Simulation summary

Formula & Symmetry & Case & experimental value & Method & Remark & Result \\
\hline
tetragonal Ca$_{2}$TiMnO$_{6}$ & P4/mmm & - & - & AM05 & not the ground state & magnetic moment per atom 0.3 Bohr magnetons per atom \\
tetragonal WSi$_{2}$ & - & - & a = 3.211, c = 7.829 Å (C11, tetragonal), density = 9.86 g/cm³ & DFT-PBE & - & a 3.231 Å; c-axis length 7.878 Å; volumetric mass density 9.692 g/cm³; average distance from each atom to its closest neighbor 2.616 Å \\
monoclinic NbW$_{2}$Ta & P2/m & biaxially strained by -0.8% in the (001) plane & - & DFT (r2SCAN) & doubtful & ΔE vs. the undeformed cell 1.788 meV atom⁻¹ \\
monoclinic ZrWO$_{5}$ & Pm & - & - & DFT (LDA) & doubtful: it includes the strain energy of another functional's geometry & E$_{f}$ -2.9 eV per atom \\
NbSSe & - & two-dimensional crystal, ε$_{biax}$ = +3% in plane & - & DFT-PBEsol & doubtful & workfunction 5.8 eV \\
3C-SiC & - & biaxially strained by +0.75% in the (110) plane & unstrained SiC (3C, F-43m): band gap = 2.36 eV (300 K) & HSE06@PBE & - & calculated bandgap energy 2.2 eV \\
tetragonal NbRh & P4/mmm & - & - & DFT-PBEsol & - & density of states N(E) averaged over approximately E$_{F}$ ± 0.2 eV 0.843 states/eV per atom; mean Fermi speed 5.903 10⁵ m/s; polarization-averaged intraband plasma energy 7.465 eV; intraband plasma frequency ω$_{p}$ (E ∥ ab) 7.409 eV; intraband plasma frequency ω$_{p}$ (E ∥ c) 7.575 eV; direction-averaged ρλ 5.809 10⁻¹⁶ Ω m² \\
CaFe2ZrO6 & R3 & - & - & DFT (LDA) & doubtful: it includes the strain energy of another functional's geometry & E$_{f}$ -2.5 eV per atom \\
rhombohedral BaTiO$_{3}$ & - & - & BaTiO3 (P4mm): Young's modulus = 110 GPa; BaTiO3 (tetragonal, P4mm): shear modulus = 67 GPa (293 K, polycrystal average from single-crystal data) & DFT-PBE & - & Hill-averaged shear modulus G$_{H}$ 41.12 GPa; modulus of elasticity (Hill average) 107.8 GPa; elastic stiffness c11 222.4 GPa; elastic stiffness c12 60.60 GPa; elastic stiffness c13 23.99 GPa \\
monoclinic SnWO$_{5}$ & C2 & - & - & DFT (r2SCAN) & - & E$_{f}$ -2.0 eV per atom \\
orthorhombic Li$_{2}$CdSnS$_{4}$ & Pmn2$_{1}$ & biaxially strained by +3% in the (010) plane & - & DFT-PBEsol & - & electron band mass 0.25 m₀ \\
rhombohedral LiCa$_{3}$MgB$_{3}$N$_{6}$ & R$\bar{3}$m & biaxially strained by +3.6% in the (0001) plane & - & DFT (r2SCAN) & - & ΔE vs. the undeformed cell 19.90 meV atom⁻¹; average in-plane stress (tensile positive) 6.968 GPa \\
orthorhombic Ga$_{3}$AlN$_{2}$P$_{2}$ & Cmm2 & biaxially strained by +2.4% in the (001) plane & - & DFT-PBEsol & without LO-TO splitting & highest phonon wavenumber at q = 0 (without LO–TO splitting) 523 cm^-1 \\
orthorhombic ZrSiGe$_{2}$ & Amm2 & - & - & DFT-PBE & - & density of states N(E) averaged over approximately E$_{F}$ ± 0.2 eV 0.455 states/eV per atom; mean Fermi speed 4.414 10⁵ m/s; Hill-averaged shear modulus G$_{H}$ 35.89 GPa; modulus of elasticity (Hill average) 94.02 GPa; ν (Hill average) 0.310; isotropic aggregate V$_{P}$ 5.012 km/s \\
Ba2BiTaO6 & C2/m & - & Ba2BiTaO6 (R-3): band gap = 3.2 eV (film, 40 nm, optical absorption) & DFT-PBE & - & calculated minimum direct band gap 2.589 eV \\
rhombohedral Zn$_{7}$S$_{4}$Se$_{3}$ & R3m & R3m-ordered, unlike-pair fraction 14% & - & DFT (LDA) & - & E$_{f}$ -0.8 eV per atom \\
InNbSe2Te2 & P-6m2 & - & - & r2SCAN+D3(BJ) & - & E$_{f}$ -0.4 eV per atom \\
La3YO6 & Pm & -1% biaxial strain in the (001) plane & - & HSE06@PBE & - & calculated minimum direct band gap 5.710 eV \\
trigonal GaAlN$_{2}$ & P3m1 & - & - & HSEsol+SOC & - & calculated minimum direct band gap 4.123 eV \\
BiSb & R3m & +1.5% uniaxial strain along [0001] & - & DFT-PBEsol & - & lowest zone-center optical phonon frequency (negative if imaginary) 93.50 cm^-1 \\
Mg2Zn2S3Se & P3m1 & - & - & DFT (r2SCAN) & - & hole effective mass (harmonic mean over directions) 0.466 m₀ \\
ZnSiN2 & R3m & at 5 GPa & - & DFT (r2SCAN) & - & atomic volume 10 A^3/atom \\
trigonal GaAlAs$_{2}$ & P3m1 & - & - & DFT (r2SCAN) & - & volumetric mass density 4.486 g/cm³; average distance from each atom to its closest neighbor 2.455 Å; a 4.012 Å; c-axis length 19.64 Å; average distance from the As site to its 4 nearest neighbors 2.456 Å \\
hexagonal TaNbC$_{2}$ & P$\bar{6}$m2 & biaxially strained by +1.6% in the (0001) plane & - & DFT (r2SCAN) & - & lowest zone-center optical phonon frequency (negative if imaginary) 199.8 cm^-1 \\